DFT results

rMS-RPBEl predicts that Mo4W5 (space group P-3m1, No. 164) has a volume of 15.7 Å³ per atom.
HSE06 hybrid DFT gives CsRbHOCl (space group P1, No. 1) a calculated band gap of 4.80 eV.
r2SCAN meta-GGA predicts that LaYNb2O8 (space group I-4, No. 82) has an energy of formation of -3.43 eV per atom.
DFT (PBEsol) predicts that KCdSbBrCl5 (space group P1, No. 1) has a volume of 31.3 Å³ per atom.
HISS gives Ba2HfMnO6 (space group Fm-3m, No. 225) (remark: not the ground state; without LO-TO splitting) a top optical phonon of 794 cm⁻¹.
PET-OMat-S (machine-learned potential) gives PtCo3Al4 (space group P4/mmm) (remark: without LO-TO splitting) a top optical phonon of 382 cm⁻¹.
PET-MAD-S 1.6 (machine-learned potential) predicts that ordered Cs0.5K0.5CdAs0.25P0.75 (space group Cm, No. 8) has a bulk modulus of 32 GPa.
Experiment gives unstrained SiC (cubic, F-43m) a smallest direct gap of 6.0 eV (300 K). r2SCAN meta-GGA gives 27R-SiC (space group R3m) (+1.6% biaxial strain in the (0001) plane, other dimensions held) a calculated smallest direct gap of 3.576 eV.
MACE-MPA-0 (machine-learned potential) predicts that Cs2OsZnC6N6 (space group Fm-3m) has a longitudinal speed of sound in a polycrystal of 4.470 km/s, a transverse speed of sound in a polycrystal of 1.550 km/s and an elastic Debye temperature of 194.5 K.
r2SCAN meta-GGA predicts that BaLaNi2Bi2 (space group P-3m1, No. 164) has an energy of formation of -0.62 eV per atom.
DFT (PBEsol) gives TiCo2Pt (space group P4/mmm, No. 123) (-2.25% equibiaxial strain in (001), other strain components zero) a calculated band gap of 0.00 eV.
DFT (PBEsol) predicts that WVGe2Si2 (space group Amm2) has a longitudinal speed of sound in a polycrystal of 6.679 km/s, a transverse speed of sound in a polycrystal of 4.157 km/s and an elastic Debye temperature of 568.8 K.
Measurements on PS (C2/c) find a volume of 23.57 Å³/atom (diffraction). vdW-DF-C09 gives PS (space group C2/c, No. 15) a volume of 21.1 Å³ per atom.
HSE06 hybrid DFT gives Ni2Pt2Al (space group C2/m) an elastic Debye temperature of 295.1 K.
Experiment gives unstrained NbN (P63/mmc) a volume of 10.55 Å³/atom (diffraction). HSE06 hybrid DFT gives δ′-NbN (uniaxial strain ε = +1.5% along [1-100]) a volume of 10.5 Å³ per atom.
DFT (PBEsol) gives Ba2CuAuO4 (space group C2/m) a density of 7.387 g/cm³, a mean distance to the nearest neighbour of 2.104 Å, a lattice constant a of 7.303 Å, a lattice constant b of 9.666 Å, a lattice constant c of 3.816 Å and a β of the conventional cell of 90.28 °.
r2SCAN meta-GGA predicts that AgAlTe2 (space group R-3m, No. 166) has a density of states within about 0.2 eV of the Fermi level of 0.281 states/eV per atom, a mean Fermi velocity of 4.647 10⁵ m/s, a Drude plasma energy (mean over directions) of 2.383 eV, a Drude plasma energy (in the basal plane) of 2.247 eV, a Drude plasma energy (along c) of 2.633 eV and a resistivity times mean free path, ρλ (mean over directions) of 44.84 10⁻¹⁶ Ω m².
HSE06 hybrid DFT predicts that CaZnGe (space group P63/mmc, No. 194) has a volume of 22.0 Å³ per atom.
r²SCAN-L gives Ca3Ni2O5 (space group Immm) (remark: doubtful: it includes the strain energy of another functional's geometry) an energy of formation of -2.30 eV per atom.
DFT (PBEsol) predicts that Hf3Mn2In (space group Cmmm, No. 65) has a density of states within about 0.2 eV of the Fermi level of 0.750 states/eV per atom, a shear modulus (Hill average) of 60.08 GPa, a Young's modulus (Hill average) of 159.1 GPa, a Poisson's ratio (Hill average) of 0.324, a longitudinal speed of sound in a polycrystal of 4.333 km/s and a transverse speed of sound in a polycrystal of 2.211 km/s.
r²SCAN+D3(BJ)-ATM predicts that Al2Se5 (space group I4/m, No. 87) (biaxial ε_∥ = -1%, (001) plane) has an energy relative to the unstrained cell of 0.808 meV/atom and a mean in-plane stress, positive in tension of -0.550 GPa.
mBEEF predicts that orthorhombic YAlO3 has a calculated smallest direct gap of 6.430 eV.
DFT (PBEsol) predicts that Ca2Ag3AuIn2 (space group P-4m2) has an energy of formation of -0.39 eV per atom.
N12 predicts that InPS3Se (space group P1, No. 1) (uniaxial [001] strain of +3%, laterally clamped) has an energy relative to the unstrained cell of 1.724 meV/atom and a uniaxial stress, positive in tension of 0.984 GPa.